Calculated properties

[GGA-PBEsol] hexagonal Li2Ag (space group P6/mmm, No. 191) (remark: doubtful): frequency of the lowest Γ-point optical mode (negative values denote imaginary frequencies) = -75.45 1/cm
[PET-OMAD-S (machine-learned potential)] rhombohedral Au5Ag2 (space group R-3m, No. 166), -0.75% isotropic strain within the (0001) plane: strain energy E_s = 1.060 meV per atom, average in-plane stress (tensile positive) = -1.395 GPa
[optB88-vdW] InAl2GaSe6, free-standing 2D crystal, +2.4% in-plane biaxial strain: m_e* = 0.20 m_0
[PBE+D3(BJ)] monoclinic VReS2Te2 (space group Pm, No. 6), in the MoReS2Te2 lattice: average nearest-neighbour interatomic distance = 2.461 Å, mean V-site bond distance (CN = 6) = 2.519 Å
[GGA-PBEsol] orthorhombic GeO2 (space group C222_1, No. 20), +2% isotropic strain within the (001) plane: cell volume per atom = 16.9 A^3/atom [experimental value: unstrained GeO2 (P42/mnm): volume = 9.20 Å³/atom (diffraction)]
[SevenNet-l3i5 (machine-learned potential)] tetragonal Ca2SnTiO6 (space group P4/mmm, No. 123): cell volume per atom = 12.6 A^3/atom
[MACE-MPA-0 (machine-learned potential)] monoclinic Sn4SeSTe2 (space group P2/m, No. 10): E_form = -0.36 eV atom⁻¹
[r²SCAN] Ge2SiC2 (space group R3m) (remark: doubtful: it includes the strain energy of another functional's geometry): E_form = 0.81 eV atom⁻¹